Calculated properties

rhombohedral Zn2SeTe [No. 160], (0001)-plane biaxial strain: +3%
functional: r2SCAN
out-of-plane strain ε⊥ for the (0001) orientation: -1.716 %

cubic Ba3MgSe4 (barium magnesium selenide) [No. 221]
functional: PET-OMAD-S (machine-learned potential)
polycrystalline shear modulus in the Voigt-Reuss-Hill approximation: 22.30 GPa
Young's modulus (Voigt–Reuss–Hill average): 56.65 GPa
highest phonon frequency at q = 0 for the cell used in the calculation: 145.3 cm⁻¹
ν_VRH: 0.270
polycrystalline longitudinal sound velocity: 3.841 km s⁻¹
transverse wave speed cT in a polycrystalline solid: 2.156 km s⁻¹

orthorhombic Ti-Ta-Al compound TiTaAl2 [No. 65]
functional: HSE06
electronic density of states near the Fermi level (within about 0.2 eV): 0.402 states/eV per atom
average Fermi velocity: 6.515 10⁵ m/s

orthorhombic Mg-Sc-Zn compound MgSc2Zn [No. 65]
functional: MGGAC
electronic density of states near the Fermi level (within about 0.4 eV): 0.752 states/eV per atom

trigonal Si7C5 [No. 157]
functional: TASK
hole eff. mass (directional harmonic avg.): 0.553 m₀

monoclinic V-Mo compound V5Mo [No. 10]
functional: MACE-MPA-0 (machine-learned potential)
atomic volume: 13.7 Å3/atom

cubic Co3PdC (cobalt palladium carbide) [No. 221]
functional: HISS
remark: without LO-TO splitting
highest optical phonon frequency at Γ: 713 cm⁻¹

tetragonal Ag2CuSbS4 [No. 82]
functional: HSE12
calculated energy band gap: 1.56 eV

tetragonal NaYS2 (sodium yttrium sulfide) [No. 141]
functional: r2SCAN
remark: without LO-TO splitting
highest optical phonon frequency at Γ: 259 cm⁻¹
measured: NaYS2 (R-3m): highest zone-centre phonon 279 cm⁻¹ (powder, Raman)

tetragonal MgAs2 (magnesium arsenide) [No. 98], +5.4% shear deformation between [110] and [001]
functional: PBEsol
minimum optical phonon frequency ω_min at the Γ point (imaginary modes negative): 73.06 cm⁻¹
directionally averaged lattice thermal conductivity κL at room temperature: 3.834 W/m-K
phonon thermal conductivity perpendicular to the c-axis at room temperature: 3.207 W/m-K
κph ∥ c at room temperature: 5.088 W/m-K
directionally averaged lattice thermal conductivity at room temperature without isotope scattering: 3.856 W/m-K

4H-SiC [P63mc], +1% biaxial strain in the (10-10) plane, other dimensions held
functional: r2SCAN
elastic strain energy: 3.751 meV atom⁻¹
mean in-plane stress (negative in compression): 5.777 GPa

trigonal SnBi4S7 (tin bismuth sulfide) [No. 164], under uniaxial strain of -1.2% in the [11-20] direction
functional: PBE0
calculated energy band gap: 1.61 eV

tetragonal CuIn2AsTe2 [No. 119]
functional: vdW-DF2
formation enthalpy: -0.27 eV atom⁻¹

rhombohedral KNbO3 [R3m], +1.5% uniaxial strain along [11-20]
functional: HSE06
calculated energy band gap: 3.48 eV

rhombohedral NbV2S6 (niobium vanadium sulfide) [No. 148]
functional: PBEsol+DMFT
largest long-lived d-shell local moment in the paramagnetic state: 0.712 Bohr magnetons
largest instantaneous d-electron local moment: 1.919 Bohr magnetons
quasi-particle mass in units of the bare band mass: 1.580

tetragonal SrAgPtSi2 (strontium silver platinum silicide) [No. 119]
functional: HSE06
remark: without LO-TO splitting
highest optical phonon frequency at Γ: 344 cm⁻¹

BiTaO4 [I41/a]
functional: MACE-MPA-0+D3(BJ) (machine-learned potential)
formation enthalpy: -2.43 eV atom⁻¹

monoclinic Al2Ga2TiO8 (aluminum gallium titanium oxide) [No. 12]
functional: PBEsol
remark: doubtful
average electron effective mass: 2.00 m₀

trigonal In2Ga2PAs3 [No. 156]
functional: LDA
minimum optical phonon frequency ω_min at the Γ point (imaginary modes negative): 38.26 cm⁻¹

rhombohedral CaCdBr2 (calcium cadmium bromide) [No. 166]
functional: PET-OMat-S (machine-learned potential)
remark: doubtful: it relaxed to a cell whose proportions differ from the given one's by over 8%
bulk elastic modulus: 8 GPa

PdAu [Cm]
functional: AM05
electronic density of states near the Fermi level (within about 0.4 eV): 0.970 states/eV per atom

D019 WCo3 [P63/mmc], -1.5% biaxial strain in the (10-10) plane
functional: r2SCAN
minimum optical phonon frequency ω_min at the Γ point (imaginary modes negative): 101.5 cm⁻¹

MgIr2ZnGa2 [P-3m1]
functional: LDA
formation enthalpy: -0.34 eV atom⁻¹

2H-VTe2
functional: r2SCAN+rVV10
largest on-site spin moment: 1.266 Bohr magnetons